Calculated properties

Task: estimate the DFT-r2SCAN result for FeMg2Al3Ga3 [P-62m].
Answer: density of states within about 0.2 eV of the Fermi level 0.478 states/eV per atom

Q: What does DFT-r2SCAN give for PbO (plumbous oxide) [Fm-3m] (lattice parameters set to BaO values)?
A: The calculated smallest direct gap is 0.246 eV.
As measured, unstrained PbO (P4/nmm) has a smallest direct gap of 2.84 eV (300 K, optical absorption).